Simulation summary

cubic CsPbBr3 (Pm-3m), -1.5% uniaxial strain along [110] by DFT (r2SCAN) -> density 4.629 g/cm³, mean distance to the nearest neighbour 3.196 Å, shortest distance from Br to its first shell of neighbours 2.960 Å, longest distance from Br to its first shell of neighbours 2.968 Å, mean transverse strain 0.558 %; vs observed: unstrained CsPbBr3 (orthorhombic, Pnma): density = 4.86 g/cm³
cubic Laves phase CaAl2 by DFT-PBE -> density 2.428 g/cm³, mean distance to the nearest neighbour 2.996 Å, lattice constant a 8.013 Å, mean distance from the Al site to its 6 nearest neighbours 2.833 Å; vs observed: density = 2.405 g/cm³ (X-ray density), a = 8.02 Å (C15 Laves)
wurtzite GaP (P63mc) by DFT-PBEsol -> density 4.163 g/cm³, mean distance to the nearest neighbour 2.351 Å, lattice constant a 3.832 Å, lattice constant c 6.318 Å, mean distance from the Ga site to its 4 nearest neighbours 2.354 Å; vs observed: GaP (P63mc): a = 3.839, c = 6.34 Å (nanostructure, powder X-ray diffraction); GaP (cubic -43m, F-43m): density = 4130 kg/m³
orthorhombic GaAl2N2As (No. 44) by DFT-PBE -> density 4.453 g/cm³, mean distance to the nearest neighbour 2.024 Å, lattice constant a 3.290 Å, lattice constant b 10.59 Å, lattice constant c 4.853 Å, mean distance from the N site to its 4 nearest neighbours 1.963 Å
wurtzite aluminum antimonide by DFT-PBEsol -> density 4.211 g/cm³, mean distance to the nearest neighbour 2.668 Å, lattice constant a 4.349 Å, lattice constant c 7.160 Å, mean distance from the Al site to its 4 nearest neighbours 2.671 Å; vs observed: AlSb (cubic, F-43m): density = 4.26 g/cm³ (298 K)
orthorhombic MoCoNiSi6 (No. 44) by DFT-PBEsol -> density 5.163 g/cm³, mean distance to the nearest neighbour 2.326 Å, lattice constant a 3.619 Å, lattice constant b 6.232 Å, lattice constant c 10.90 Å, mean distance from the Mo site to its 8 nearest neighbours 2.541 Å
SrPd2AsGe (I4mm) by DFT (r2SCAN) -> density 7.502 g/cm³, mean distance to the nearest neighbour 2.692 Å, lattice constant a 4.392 Å, lattice constant c 10.28 Å, mean distance from the Ge site to its 5 nearest neighbours 2.528 Å
tetragonal K2TaNbS6 (No. 123) by DFT-PBE -> density 3.921 g/cm³, mean distance to the nearest neighbour 2.632 Å, lattice constant a 4.866 Å, lattice constant c 9.735 Å, shortest distance from Nb to another atom 2.433 Å
monoclinic MgNb2O6 (magnesium niobate) (No. 14) by DFT-PBEsol -> density 5.012 g/cm³, mean distance to the nearest neighbour 1.910 Å, lattice constant a 5.687 Å, lattice constant b 5.067 Å, lattice constant c 15.03 Å, β of the conventional cell 110.5 °; vs observed: MgNb2O6 (columbite, Pbcn): density = 5.04 g/cm³
MgGeO2 (Cm) by rev-vdW-DF2 -> density 4.408 g/cm³, mean distance to the nearest neighbour 1.960 Å, lattice constant a 4.515 Å, lattice constant b 4.346 Å, lattice constant c 9.939 Å, β of the conventional cell 94.85 °
tetragonal Sr2SnRuO6 (No. 87) by DFT-PBEsol -> density 6.435 g/cm³, mean distance to the nearest neighbour 2.108 Å, lattice constant a 5.587 Å, lattice constant c 8.117 Å, mean distance from the Ru site to its 6 nearest neighbours 1.991 Å
tetragonal HfW2MoN2 (No. 99) by DFT (LDA) -> density 15.28 g/cm³, mean distance to the nearest neighbour 2.143 Å, lattice constant a 3.072 Å, lattice constant c 7.719 Å, mean distance from the Mo site to its first shell of neighbours 2.058 Å
fcc barium by DFT-PBEsol -> density 3.873 g/cm³, mean distance to the nearest neighbour 4.367 Å, lattice constant a 6.176 Å, mean distance from the Ba site to its 12 nearest neighbours 4.367 Å; vs observed: Ba (bcc, Im-3m): density = 3.59 g/cm³ (293 K, X-ray diffraction)
monoclinic In2AlGaSb4 (No. 6) by DFT-PBE -> density 5.090 g/cm³, mean distance to the nearest neighbour 2.735 Å, lattice constant a 7.447 Å, lattice constant b 4.529 Å, lattice constant c 7.869 Å, β of the conventional cell 90.05 °
tetragonal SrMgTi2O6 (No. 121) by DFT-PBEsol -> density 4.607 g/cm³, mean distance to the nearest neighbour 2.033 Å, lattice constant a 5.322 Å, lattice constant c 7.728 Å, mean distance from the Mg site to its 8 nearest neighbours 2.425 Å
AlGaSe2Te (R3m) by PBE+D3(BJ) -> density 5.574 g/cm³, mean distance to the nearest neighbour 2.618 Å, lattice constant a 3.741 Å, lattice constant c 28.19 Å, mean distance from the Al site to its 6 nearest neighbours 2.612 Å
orthorhombic Li2TaNbO6 (No. 25) by DFT-PBE -> density 5.000 g/cm³, mean distance to the nearest neighbour 1.939 Å, lattice constant a 3.941 Å, lattice constant b 7.883 Å, lattice constant c 4.102 Å, mean distance from the Li site to its 12 nearest neighbours 2.708 Å
tetragonal MgPbO2 (No. 99) by rev-vdW-DF2 -> density 6.089 g/cm³, mean distance to the nearest neighbour 2.146 Å, lattice constant a 3.996 Å, lattice constant c 13.50 Å, mean distance from the Pb site to its 4 nearest neighbours 2.336 Å
hexagonal WNbS2Te2 (No. 187) by PBE+D3(BJ) -> density 7.905 g/cm³, mean distance to the nearest neighbour 2.597 Å, lattice constant a 3.380 Å, lattice constant c 12.65 Å, mean distance from the Nb site to its 6 nearest neighbours 2.483 Å
tetragonal Au5HCl4 (No. 139) by PBE+D3(BJ) -> density 7.869 g/cm³, mean distance to the nearest neighbour 2.195 Å, lattice constant a 10.93 Å, lattice constant c 3.985 Å, mean distance from the Cl site to its 2 nearest neighbours 2.439 Å
rhombohedral C2Si3 (No. 166) by DFT-PBEsol -> density 3.123 g/cm³, mean distance to the nearest neighbour 1.942 Å, lattice constant a 2.874 Å, lattice constant c 48.31 Å, mean distance from the C site to its 4 nearest neighbours 1.795 Å
rock-salt zirconium nitride by DFT-PBEsol -> density 7.412 g/cm³, mean distance to the nearest neighbour 2.276 Å, lattice constant a 4.552 Å, mean distance from the Zr site to its 6 nearest neighbours 2.276 Å; vs observed: density = 7.3 g/cm³ (rocksalt, X-ray density), a = 4.61 Å (rock salt)
orthorhombic TaNb2BiO10 (No. 38) by DFT (r2SCAN) -> density 4.954 g/cm³, mean distance to the nearest neighbour 1.887 Å, lattice constant a 7.183 Å, lattice constant b 7.177 Å, lattice constant c 9.567 Å, mean distance from the Bi site to its 5 nearest neighbours 2.032 Å
monoclinic HfZr2CN2 (No. 5), C2 order with 50% unlike pairs by DFT-PBE -> density 9.026 g/cm³, mean distance to the nearest neighbour 2.283 Å, lattice constant a 5.647 Å, lattice constant b 9.798 Å, lattice constant c 5.650 Å, β of the conventional cell 109.3 °